Calculated properties

formula & symmetry & functional & result & experiment \\
\hline
trigonal SrSnTeO$_6$ & No. 149 & DFT (PBEsol) & c$_{13}$ 51.14 GPa; c$_{33}$ 99.85 GPa; c$_{44}$ 39.52 GPa; Voigt-Reuss-Hill Poisson ratio ν$_{VRH}$ 0.293; aggregate compressional wave velocity V$_P$ 5.337 km s⁻¹; S-wave velocity of the polycrystalline material 2.885 km s⁻¹ & - \\
rhombohedral RhMg & No. 166 & r2SCAN meta-GGA & volume 14.7 Å^3/atom & RhMg (Pm-3m): volume = 14.88 Å³/atom (diffraction) \\